Relaxed structures from a DFT study of interstitial Au in C (Fd-3m)

They can include metastable forms and reference structures, such as a clean host or a free molecule. Learned potentials proposed many of the starting structures, and made any amorphous part.

A periodic cell (AuC128, atomic moments summing to 0.7 μB), relaxed in HSE06 with forces of up to 0.45 eV/Å left:
129
Lattice="7.1195 -7.1195 0 7.1195 0 7.1195 0 -7.1195 7.1195" pbc="T T T"
C 6.711 -5.769 1.361
C 4.914 -3.987 1.367
C 3.132 -2.186 1.363
C 5.71 -6.714 2.23
C 4.013 -4.877 2.249
C 2.219 -3.096 2.247
C 8.042 -7.741 2.258
C 7.205 -8.745 2.372
C 6.274 -7.884 3.087
C 4.893 -5.772 3.142
C 3.128 -3.982 3.134
C 6.709 -3.971 3.133
C 4.922 -2.198 3.132
C 3.181 -0.39 3.118
C 1.321 -2.294 3.199
Au 7.566 -6.695 3.77
C 9.388 -8.461 4.037
C 4.004 -6.658 4.032
C 2.236 -4.873 4.024
C 5.782 -4.848 4.036
C 4.025 -3.09 4.017
C 7.551 -10.26 4.068
C 5.617 -8.554 4.108
C 4.867 -7.558 4.946
C 3.131 -5.756 4.909
C 10.263 -5.758 4.911
C 1.346 -3.995 4.926
C 4.902 -3.962 4.9
C 8.479 -3.968 4.914
C 3.158 -2.219 4.904
C 6.698 -2.196 4.917
C 4.926 -0.421 4.92
C 6.654 -9.359 4.951
C 6.593 -5.654 5.037
C 8.595 -7.683 5.067
C 7.583 -11.987 5.805
C 5.788 -10.236 5.835
C 9.362 -10.208 5.796
C 7.581 -8.463 5.834
C 4.008 -8.43 5.819
C 11.144 -8.431 5.798
C 9.379 -6.663 5.825
C 2.249 -6.641 5.795
C 5.784 -6.64 5.823
C 4.026 -4.863 5.792
C 7.57 -4.848 5.825
C 5.803 -3.086 5.798
C 6.691 -11.111 6.709
C 4.906 -9.325 6.711
C 8.465 -9.335 6.706
C 3.164 -7.53 6.674
C 6.694 -7.54 6.697
C 10.262 -7.541 6.704
C 4.922 -5.761 6.689
C 8.468 -5.763 6.696
C 12.033 -5.77 6.706
C 1.369 -5.724 6.667
C 3.141 -3.963 6.671
C 6.704 -3.969 6.698
C 10.247 -3.983 6.705
C 4.91 -2.199 6.679
C 8.47 -2.183 6.711
C 6.712 -0.424 6.71
C 7.614 -13.713 7.546
C 2.296 -8.4 7.55
C 5.803 -12.003 7.6
C 9.393 -11.95 7.555
C 4.016 -10.214 7.6
C 7.586 -10.201 7.575
C 11.14 -10.205 7.574
C 5.807 -8.431 7.587
C 9.356 -8.432 7.583
C 12.901 -8.446 7.577
C 7.58 -6.653 7.585
C 11.126 -6.66 7.58
C 4.068 -6.627 7.558
C 5.809 -4.871 7.578
C 9.355 -4.876 7.588
C 7.572 -3.105 7.583
C 1.613 -7.317 8.325
C 8.482 -11.053 8.432
C 11.978 -7.559 8.445
C 3.267 -5.677 8.41
C 6.595 -2.328 8.432
C 6.696 -9.319 8.474
C 10.24 -9.32 8.468
C 4.93 -7.534 8.467
C 8.47 -7.541 8.474
C 6.695 -5.763 8.473
C 10.245 -5.766 8.476
C 4.91 -3.995 8.466
C 8.464 -3.988 8.476
C 9.574 -13.594 9.263
C 7.635 -11.924 9.318
C 11.186 -11.957 9.353
C 12.856 -10.279 9.362
C 5.809 -10.21 9.367
C 9.365 -10.194 9.359
C 11.104 -8.451 9.366
C 4.039 -8.421 9.363
C 7.581 -8.429 9.365
C 5.811 -6.651 9.365
C 9.354 -6.654 9.367
C 7.575 -4.881 9.369
C 8.748 -12.625 10.067
C 10.288 -11.063 10.262
C 11.938 -9.398 10.285
C 8.472 -9.314 10.254
C 6.697 -7.54 10.255
C 10.237 -7.546 10.257
C 4.928 -5.758 10.254
C 8.469 -5.765 10.256
C 6.672 -4.012 10.264
C 11.163 -13.765 11.149
C 9.434 -11.915 11.127
C 7.586 -10.203 11.146
C 5.809 -8.428 11.146
C 7.582 -6.653 11.149
C 12.917 -12.006 11.158
C 11.109 -10.232 11.161
C 9.353 -8.432 11.15
C 12.021 -11.116 12.05
C 10.237 -9.323 12.049
C 8.474 -7.538 12.038
C 6.695 -5.767 12.044
C 12.929 -13.776 12.938
C 11.14 -12.001 12.938
C 9.352 -10.204 12.939
C 7.585 -8.426 12.931

A periodic cell (AuC128, charge -1), relaxed in HSE06 with forces of up to 0.25 eV/Å left:
129
Lattice="7.1195 -7.1195 0 7.1195 0 7.1195 0 -7.1195 7.1195" pbc="T T T"
C 6.703 -5.764 1.35
C 4.911 -3.986 1.364
C 3.121 -2.184 1.368
C 5.713 -6.723 2.219
C 4.016 -4.88 2.249
C 8.012 -7.675 2.257
C 2.215 -3.102 2.254
C 7.253 -8.749 2.387
C 6.285 -7.874 3.065
C 4.9 -5.778 3.138
C 3.129 -3.985 3.134
C 6.707 -3.974 3.131
C 4.919 -2.2 3.132
C 3.169 -0.397 3.119
C 1.306 -2.315 3.21
Au 7.597 -6.714 3.787
C 9.381 -8.477 4.043
C 4.01 -6.66 4.03
C 2.238 -4.876 4.025
C 5.784 -4.851 4.039
C 4.025 -3.094 4.02
C 7.555 -10.274 4.078
C 5.636 -8.544 4.103
C 4.874 -7.557 4.945
C 3.134 -5.759 4.907
C 10.256 -5.763 4.912
C 1.345 -4.001 4.931
C 4.903 -3.963 4.897
C 8.478 -3.97 4.913
C 3.158 -2.224 4.903
C 6.697 -2.197 4.915
C 4.921 -0.422 4.917
C 6.66 -9.358 4.954
C 6.592 -5.649 5.032
C 8.598 -7.695 5.093
C 7.582 -11.985 5.801
C 5.787 -10.233 5.833
C 9.363 -10.212 5.799
C 7.59 -8.47 5.847
C 4.009 -8.428 5.819
C 11.145 -8.434 5.8
C 9.382 -6.678 5.836
C 2.249 -6.639 5.793
C 5.788 -6.638 5.822
C 4.028 -4.864 5.791
C 7.569 -4.849 5.825
C 5.804 -3.086 5.798
C 6.689 -11.108 6.706
C 4.903 -9.325 6.712
C 8.463 -9.342 6.714
C 3.161 -7.529 6.676
C 6.696 -7.544 6.699
C 10.266 -7.539 6.708
C 4.923 -5.762 6.69
C 8.47 -5.767 6.696
C 12.03 -5.769 6.703
C 1.365 -5.717 6.658
C 3.145 -3.963 6.671
C 6.707 -3.968 6.7
C 10.245 -3.984 6.705
C 4.915 -2.198 6.681
C 8.469 -2.181 6.712
C 6.711 -0.419 6.704
C 7.611 -13.698 7.526
C 5.799 -11.999 7.592
C 9.392 -11.947 7.551
C 4.01 -10.212 7.601
C 7.587 -10.203 7.578
C 11.144 -10.204 7.576
C 2.284 -8.392 7.556
C 5.804 -8.431 7.588
C 9.357 -8.434 7.587
C 12.908 -8.443 7.579
C 7.581 -6.654 7.585
C 11.127 -6.664 7.579
C 4.066 -6.626 7.558
C 5.811 -4.87 7.579
C 9.353 -4.878 7.589
C 7.572 -3.102 7.585
C 1.593 -7.297 8.318
C 8.477 -11.053 8.431
C 11.979 -7.555 8.441
C 3.266 -5.674 8.408
C 6.612 -2.314 8.442
C 6.695 -9.32 8.474
C 10.242 -9.319 8.471
C 4.926 -7.535 8.469
C 8.47 -7.543 8.476
C 6.695 -5.765 8.473
C 10.246 -5.768 8.475
C 4.915 -3.991 8.469
C 8.464 -3.991 8.477
C 9.565 -13.588 9.256
C 7.63 -11.926 9.312
C 11.187 -11.955 9.352
C 12.866 -10.273 9.364
C 5.807 -10.211 9.366
C 9.364 -10.194 9.358
C 4.033 -8.421 9.364
C 7.581 -8.43 9.365
C 11.108 -8.45 9.366
C 5.808 -6.651 9.365
C 9.355 -6.655 9.367
C 7.574 -4.883 9.37
C 8.738 -12.614 10.047
C 10.288 -11.062 10.264
C 11.948 -9.392 10.288
C 8.472 -9.315 10.255
C 6.695 -7.541 10.255
C 10.24 -7.547 10.257
C 4.923 -5.76 10.254
C 8.47 -5.766 10.256
C 6.672 -4.016 10.268
C 11.153 -13.768 11.147
C 9.427 -11.919 11.121
C 7.585 -10.205 11.145
C 5.806 -8.43 11.145
C 7.58 -6.654 11.148
C 12.913 -12.008 11.156
C 11.113 -10.229 11.16
C 9.354 -8.431 11.15
C 12.02 -11.116 12.049
C 10.239 -9.323 12.049
C 8.474 -7.538 12.037
C 6.693 -5.767 12.041
C 12.925 -13.776 12.934
C 11.135 -12.002 12.934
C 9.351 -10.204 12.939
C 7.584 -8.425 12.93
